Computed values

Q: What does MACE-MPA-0 (machine-learned potential) give for Au₂ZnSiSe₂S₂ in #5 (remark: doubtful: it relaxed to a cell whose proportions differ from the given one's by over 8%)?
A: The lowest zone-center optical phonon frequency (negative if imaginary) is -28.19 cm⁻¹.

Q: What does HSE06 give for Sc₂Te in #186 (remark: without LO-TO splitting)?
A: The highest-frequency Γ mode without LO–TO splitting is 250 cm⁻¹.

Task: estimate the PBEsol result for CsBe₄P₃ in #123 ([100] axis strained uniaxially by +2%) (remark: doubtful).
Answer: εs 16

Task: estimate the MVS result for Ni₂MnCu in #15 (remark: not the ground state).
Answer: N(E) within ~0.4 eV of EF 0.741 states/eV per atom, degree of spin polarisation around EF -59.02 % and maximum local spin moment 3.660 Bohr magnetons

Task: estimate the HSE06 result for TaNi in #129.
Answer: N(E) within ~0.2 eV of EF 0.413 states/eV per atom, mean Fermi velocity ⟨vF⟩ 5.692 10⁵ m/s, G_VRH 97.73 GPa, polycrystalline Young's modulus (Hill) 256.7 GPa, elastic stiffness constant C11 317.8 GPa and elastic stiffness constant C12 191.4 GPa

Q: What does PBEsol give for PdIn₂ in #140 (remark: without LO-TO splitting)?
A: The highest-frequency Γ mode without LO–TO splitting is 208 cm⁻¹.

Task: estimate the SOGGA result for Mg₂CuAlSe₄ in #121 (+3% (100) biaxial strain, out-of-plane dimension fixed) (remark: without LO-TO splitting).
Answer: highest-frequency Γ mode without LO–TO splitting 325 cm⁻¹

Q: What does PET-OMat-S (machine-learned potential) give for LiCa2AgBr6 in R3 (+4.5% uniaxial strain along [1-100])?
A: The volume is 30 Å³/atom.

Q: What does PBEsol give for NaICl2 in C2/c (+2% biaxial strain in the (001) plane) (remark: without LO-TO splitting)?
A: The highest-frequency Γ mode without LO–TO splitting is 262 cm⁻¹.

Task: estimate the HSE06 result for PdGa2 in Fm-3m.
Answer: N(E) within ~0.2 eV of EF 0.316 states/eV per atom, mean Fermi velocity ⟨vF⟩ 13.02 10⁵ m/s, G_VRH 19.05 GPa, polycrystalline Young's modulus (Hill) 53.90 GPa, elastic stiffness constant C11 123.2 GPa and elastic stiffness constant C12 95.97 GPa

Q: What does MS-PBEl give for Zn₃AsI₃ in #6?
A: The theoretical Eg^dir is 1.744 eV.

Task: estimate the HSE06 result for CsSiO₆I in #149.
Answer: crystal density 4.464 g/cm3, mean NN distance 1.948 angstrom, unit-cell edge length a 4.887 angstrom, unit-cell parameter c 6.904 angstrom and ⟨d⟩ from the Si site to its 6 NNs 1.798 angstrom

Q: What does r2SCAN give for CrIr₃ in #10 (remark: not the ground state)?
A: The formation energy is -0.1 eV/atom.

Q: What does LDA give for V₂STe₃ in #164?
A: The N(E) within ~0.4 eV of EF is 0.774 states/eV per atom, the degree of spin polarisation around EF is -3.64 % and the maximum local spin moment is 0.600 Bohr magnetons.

Q: What does PBEsol+SOC give for NbVF6 in I4/mmm (-0.5% uniaxial strain along [110])?
A: The net magnetic moment μ is 0.0 μB/atom.

Q: What does HSE06 give for NbPt3 in I4/mmm?
A: The N(E) within ~0.2 eV of EF is 0.342 states/eV per atom and the mean Fermi velocity ⟨vF⟩ is 6.221 10⁵ m/s.

Q: What does mBJ give for tungstic oxide in #221 (+3.6% equibiaxial strain in (111))?
A: The theoretical electronic band gap is 1.6 eV.
Experiment gives unstrained WO3 (monoclinic, P21/c) a band gap of 2.61 eV (powder, UV-vis diffuse reflectance).

Task: estimate the MACE-MPA-0 (machine-learned potential) result for In₄NAs₃ in #156 (4.5 GPa).
Answer: lowest zone-center optical phonon frequency (negative if imaginary) 28.09 cm⁻¹

Q: What does r2SCAN give for Au₂Ag₂SnSb in #107?
A: The N(E) within ~0.2 eV of EF is 0.347 states/eV per atom.

Task: estimate the HSE06 result for TiRhAu in C2/c (remark: without LO-TO splitting).
Answer: highest-frequency Γ mode without LO–TO splitting 247 cm⁻¹

Task: estimate the HSE06 result for Y₃Sc₂GaN₆ in #123.
Answer: formation energy -1.5 eV/atom

Task: estimate the WC result for PbSi7C8 in P-4m2 (remark: doubtful: it includes the strain energy of another functional's geometry).
Answer: formation energy 0.0 eV/atom

Task: estimate the MACE-MPA-0 (machine-learned potential) result for VRuCuZn in #216.
Answer: volume 13 Å³/atom

Task: estimate the rev-vdW-DF2 result for Sn2SSe3 in Pm (remark: doubtful: it includes the strain energy of another functional's geometry).
Answer: formation energy -0.3 eV/atom